crystal	space group	system	functional	remark	result	expt.
cubic Ru3HgC	Pm-3m, cubic	uniaxial strain ε = -1% along [110]	PET-OMat-S (machine-learned potential)	-	average volume per atom 14 Å^3/atom	-
HfZr3S8	P-43m	-	PBEsol	-	average volume per atom 20 Å^3/atom	-
tetragonal rutile SnO2	-	uniaxial strain ε = +1.6% along [001]	PBE+D3(BJ)	-	average volume per atom 12 Å^3/atom	unstrained SnO2 (P42/mnm): volume 11.97 Å³/atom (diffraction)
rhombohedral Al4PAs2Sb	R3m, rhombohedral	uniaxial strain ε = -0.5% along [0001]	PBEsol	-	average transverse strain 0.111 %	-
anatase-type ZrO2	I41/amd, tetragonal	-1.5% equibiaxial strain in (001)	SCAN	-	average volume per atom 14 Å^3/atom	unstrained ZrO2 (P21/c): volume 11.70 Å³/atom (diffraction)
Hf2ZrS6	-	2D sheet	LDA	-	ionisation energy 6.5 eV	-
trigonal ZnCdHgSe3	P3m1, trigonal	-	r²SCAN	-	average electron effective mass 0.05 mₑ	-
hexagonal Ni2OS	P-6m2, hexagonal	under 10 GPa pressure	r²SCAN	doubtful	average electron speed at the Fermi level 2.634 10⁵ m/s	-